DFT results

We ran the study of adsorption in BEEF-vdW (on RPBE's structures) on a (110)-oriented surface of TiP2 (space group I4/mcm) and found that its spread of the adsorption energy of H over BEEF-vdW's ensemble is 0.05 eV, its spread of the adsorption energy of OH over BEEF-vdW's ensemble is 0.23 eV and its spread of the adsorption energy of H less that of OH over BEEF-vdW's ensemble is 0.21 eV.

We ran r2SCAN+rVV10 on a (100)-oriented surface of rock-salt YO and found that its surface energy is 0.98 J/m².

When a (001)-oriented surface of Os2BaP2 (space group I4/mmm) (alternative slab cut) is calculated with DFT-r2SCAN, the surface energy is 1.02 J/m².

We ran DFT-r2SCAN on WNa2O4 (space group Fddd) and found that its density is 4.62 g/cm³, its energy above competing phases is 46 meV/atom and its cohesive energy is 5.36 eV/atom.

When 2H delafossite InCuO2 is calculated with r2SCAN+rVV10, the computed band gap is 0.68 eV.

When Pb2PdBr6 (space group P21/c) is calculated with DFT-HSE06, the computed least direct gap is 2.52 eV.

When La3Sr2H13 (space group C2) is calculated with an optimally tuned hybrid with spin-orbit coupling, the computed band gap is 3.05 eV.

Experiment gives Al2Cu (I4/mcm) a volume of 14.96 Å³/atom (diffraction). We ran DFT-r2SCAN on theta-Al2Cu and found that its volume is 14.4 Å³ per atom.

When a (010)-oriented surface of Pd3Sr2Ba (space group Cmcm) is calculated with r2SCAN+rVV10, the work function is 2.21 eV.

In the lab, MgS (Fm-3m) shows a volume of 17.61 Å³/atom (diffraction). We ran DFT-r2SCAN on MgS (space group P6_3/mmc) and found that its volume is 21.1 Å³ per atom.

We ran VASP (HSE06) and PyCCE on NV⁻ in 3C-SiC at (+2, +2, +2)% strain, 0.53% ¹³C and 2.68% ²⁹Si and found that its contact coupling a of ¹³C at C1 is 47.3 MHz, its nuclear memories per centre is 0.313 and its Ramsey time T2* is 3.46 µs.

When TiLi2F6 (space group I4/mmm) is calculated with DFT-HSE06, the computed least direct gap is 1.47 eV.

We ran our DFT code (PBEsol) on Si: silicon with 2 C and 1 O added, and 1 Si removed, structure 9a3b32 and found that its energy from the start is -1.11 eV.

When NbZnGa (space group I41/amd) is calculated with DFT-PBE, the density is 7.94 g/cm³, the energy above competing phases is 11 meV/atom, the cohesive energy is 3.82 eV/atom and the states at Fermi level is 0.36 per eV per atom.

We ran DFT-PBE on the (0001) surface of CsPt2Ga (space group R-3m) and found that its surface energy is 0.27 J/m².

We ran DFT-r2SCAN on Hf5Ge3Si (space group Pnma) and found that its density is 11.42 g/cm³, its energy above competing phases is -4 meV/atom, its cohesive energy is 6.13 eV/atom and its states at Fermi level is 0.33 per eV per atom.